DFT results

SrLu2PtO5 (P4/mbm)
functional: r2SCAN+rVV10
density: 10.19 g/cm³
energy above competing phases: 66 meV/atom
cohesive energy: 6.47 eV/atom

K5V10O4F17 (Cmmm)
functional: r2SCAN+U
volume: 13.3 Å³ per atom

Tm3ScO6 (R3)
functional: r2SCAN
remark: 4f levels left out
computed band gap: 5.24 eV

NbFeSi (Pnma)
functional: PBE
formation energy: -0.62 eV per atom

Ba2CeO4 (Imma)
functional: r2SCAN
magnetic moment: 0.00 μB per atom

CsAgO (I4/mmm)
functional: r2SCAN+rVV10
formation energy: -0.89 eV per atom

Li2CrTcO4 (Cm)
functional: r2SCAN+rVV10
largest atomic moment: 2.37 μB
magnetisation: 0.16 T
lead of parallel spins over the best other order: -16 meV per magnetic atom

MnPoO3 (Pnma)
functional: r2SCAN
weak magnetisation μ0M: 31.4 mT

TaV2Si (I-42m)
functional: r2SCAN
density: 8.93 g/cm³
cohesive energy: 5.88 eV/atom
states at Fermi level: 0.55 per eV per atom

Ti2Cu2In (P4/mbm), without spin polarization
functional: r2SCAN
volume: 15.5 Å³ per atom

scandium orthoniobate (I4_1md)
functional: r2SCAN
formation energy: -3.32 eV per atom

Ni3SnSiP (Cmc2_1)
functional: r2SCAN
centre of the filled Ni d states: -2.66 eV

Sr(PF6)2 (P-4m2)
functional: r2SCAN+rVV10
magnetic moment: 0.00 μB per atom

RbLu2F7 (Fd-3m)
functional: PBE
formation energy: -3.76 eV per atom

Th2FeOs3 (P6_3/mmc)
functional: r2SCAN
volume: 18.7 Å³ per atom

chernovite (yttrium orthoarsenate)
functional: r2SCAN+rVV10
volume: 13.0 Å³ per atom
experiment: volume 12.40 Å³/atom (diffraction)

Tl3Ag5Se4 (Pm)
functional: PBE
formation energy: -0.18 eV per atom

BaLa3O4N (Cmc21)
functional: PBE
formation energy: -2.72 eV per atom

La2Hf5O13 (P1)
functional: HSE06
computed band gap: 5.54 eV

La2SeS2 (Pnma), gap: G0W0, wavelength: 589, thickness: 500
functional: an independent-particle absorption spectrum (r2SCAN, shifted to G0W0's gap)
computed height of the onset of absorption above the band gap: 0.77 eV
refractive index at 589 nm: 2.78
birefringence at 589 nm: 0.055

Tl2Zr(BO3)2 (P-3)
functional: r2SCAN+rVV10
computed band gap: 3.36 eV

cubic BaF2 (Fm-3m)
functional: r2SCAN+rVV10
density: 4.97 g/cm³
energy above competing phases: -835 meV/atom
cohesive energy: 5.56 eV/atom
experiment: density 4.89 g/cm³ (printed as specific gravity), cohesive energy 5.31 eV per atom (heats of formation)

Ac2NiMnO6 (Fm-3m)
functional: r2SCAN+U
magnetisation: 0.48 T

cesium hexafluoroniobate(V) (R-3)
functional: PBE0
formation energy: -3.33 eV per atom

RbAcCdTe3 (Cmcm)
functional: r2SCAN
magnetic moment: 0.00 μB per atom

NaTlTe2 (I4/m)
functional: r2SCAN+rVV10
volume: 31.0 Å³ per atom

Li2Ni3P3 (P4/nmm)
functional: r2SCAN
magnetic moment: 0.00 μB per atom

lithium aluminum disulfide (Pna2_1)
functional: HSE06 with spin-orbit coupling
excess of the least direct gap over the band gap by HSE06 with spin-orbit coupling: 0.06 eV
narrowing of HSE06's band gap by spin-orbit coupling: 0.03 eV

lithium metaborate (Cmc2_1)
functional: HSE06
computed band gap: 9.02 eV
experiment: LiBO2 (P21/c): optical gap 7.56 eV (vacuum-UV transmission cutoff)

NbRhB (Pnma)
functional: r2SCAN
density: 9.30 g/cm³
energy above competing phases: 107 meV/atom
cohesive energy: 6.63 eV/atom
states at Fermi level: 0.63 per eV per atom

Mn2Cu5Zn (P4/mmm)
functional: r2SCAN
computed band gap: 0.00 eV

KCd2Bi2 (I4/mmm)
functional: r2SCAN+rVV10
magnetic moment: 0.00 μB per atom